First-principles data

[revPBE] B20 PtAl (P213): volume = 15.0 Å³ per atom
[r²SCAN0] K2Au2SnS4 (P-1): volume = 27.6 Å³ per atom; vs experiment: volume 26.85 Å³/atom (diffraction)
[DFT (PBE)] AgGeYb (P-62m, hexagonal): volume = 21.1 Å³ per atom; vs experiment: volume 19.81 Å³/atom (diffraction)
[BEEF-vdW] Bi2Ge3O9 (P6_3/m, hexagonal): volume = 16.2 Å³ per atom; vs experiment: volume 14.86 Å³/atom (diffraction)